Simulation summary

Measurements on Na2O (Fm-3m) find a volume of 14.25 Å³/atom (diffraction).
Task: estimate the vdW-DF-cx result for cubic Na₂O (space group Fm-3m).
Answer: V/N 14.5 A^3/atom

Experiment gives NbAu2 (P6/mmm) a volume of 16.89 Å³/atom (diffraction).
Task: estimate the PET-MAD (a learned potential that was trained on r²SCAN), at its own relaxed structure and not DFT's result for hexagonal NbAu₂ (space group P6/mmm).
Answer: V/N 17.3 A^3/atom

As measured, YCl3 (C2/m) has a volume of 31.05 Å³/atom (diffraction).
Task: estimate the RPBE result for monoclinic YCl₃ (space group C2/m).
Answer: V/N 39.9 A^3/atom

In the lab, Cd12Ge17B8O58 (P-4) shows a volume of 11.02 Å³/atom (293 K, diffraction).
Q: What does RPBE give for tetragonal Cd₁₂Ge₁₇B₈O₅₈ (space group P-4)?
A: The V/N is 11.9 A^3/atom.